Calculated properties

DFT (HSE06) run on InNiF3 (space group Pm-3m), start: HSE06 finished: band gap of the HSE06 run from which G0W0 starts = 3.05 eV
r2SCAN+rVV10 run on AlO(OH)·H2O (space group Pc) finished: volume = 7 Å³/atom [measured: AlH3O3 (P21/c): volume 7.64 Å³/atom (diffraction)]
r2SCAN run on RbPbF3 (rubidium lead trifluoride) (space group Pnma) finished: density = 5.73 g/cm³, energy above competing phases = 39 meV/atom, cohesive energy = 3.90 eV/atom
r2SCAN+U run on MoTcF6 (space group P4/mmm) finished: density = 3.79 g/cm³
r2SCAN run on CsNiF3 (space group R-3m) finished: volume = 16 Å³/atom [measured: CsNiF3 (P63/mmc): volume 17.60 Å³/atom (diffraction)]
r2SCAN run on FeK3Te2O9 (space group R-3m) finished: magnetic moment = 0.0 μB/atom
PBE run on ScPt2Sn (space group Fm-3m) finished: magnetic moment = 0.0 μB/atom
HSE06 run on Sn2Ge5Te2I10 (space group P-3m1) finished: calculated least direct gap = 0.82 eV